Zr3Sn3N8 (R3)
functional: GGA-PBE
remark: doubtful
mh* (harmonic average over directions): 2.699 m0

LiAc4HgGe2 (R-3m), uniaxial strain ε = +2% along [0001]
functional: r2SCAN meta-GGA
computed band gap Eg: 0.0 eV

Cs2CuInBr6 (I4/mmm)
functional: GGA-PBE
electron band mass: 1.05 m0

CdVO3 (Cmcm)
functional: GGA-PBEsol
net magnetic moment μ: 0.2 μ_B/atom
experiment: CdVO3 (Pnma): net moment 0.2 μB/atom (roughly, at 2 K, by SQUID magnetometry, on a polycrystal)

Cu2AlBC2 (P-6m2)
functional: rev-vdW-DF2
remark: doubtful: it includes the strain energy of another functional's geometry
formation energy from the elements: 0.8 eV atom⁻¹

L12 CuNi3, pressurized to 4 GPa
functional: EAM (force field)
atomic volume: 11 A^3/atom

Ge
functional: CHGNet 0.3.0 (machine-learned potential)
atomic volume: 24 A^3/atom
experiment: volume 22.64 Å³/atom (298 K, diffraction)

Mg3BiH3 (Pm-3m)
functional: GGA-PBEsol
D_calc: 3.206 g/cm³
average nearest-neighbor distance ⟨dNN⟩: 2.642 Å
lattice parameter a: 5.285 Å
average distance from the Bi site to its 6 nearest neighbors: 2.642 Å

Sr2BiNbO6 (P4/mmm), at 20 GPa
functional: r2SCAN meta-GGA
DOS near EF (about ±0.2 eV): 0.138 states/eV per atom

ordered Sn0.25Si1.25Ge0.5C (P3m1), +1.5% (10-10) biaxial strain
functional: rev-vdW-DF2
DOS near EF (about ±0.4 eV): 0.178 states/eV per atom

Nb2Mo2S5Se3, sheet, +1% biaxial strain in its plane
functional: GFN1-xTB (tight binding)
DOS near EF (about ±0.2 eV): 0.869 states/eV per atom
total energy per atom referenced to zero strain: 1.973 meV atom⁻¹
average in-plane stress (tensile positive): 0.778 N/m

Ga2AsBr (R3m), +0.5% (0001) biaxial strain
functional: rev-vdW-DF2
remark: without LO-TO splitting
ω_max(Γ): 263 cm^-1

Ti2NbAl5 (Pmm2)
functional: GGA-PBEsol
remark: doubtful: it includes the strain energy of another functional's geometry
formation energy from the elements: -0.4 eV atom⁻¹

AgCrTe2 (R3m)
functional: LDA (VWN)
largest on-site spin moment: 3.071 μ_B

Cr4MoN5 (P-6m2)
functional: revPBE
DOS near EF (about ±0.2 eV): 0.739 states/eV per atom

γ′-NbCo3, pressurized to 7.5 GPa
functional: RPBE
DOS near EF (about ±0.2 eV): 1.046 states/eV per atom
Fermi-surface average of vF: 2.498 10⁵ m/s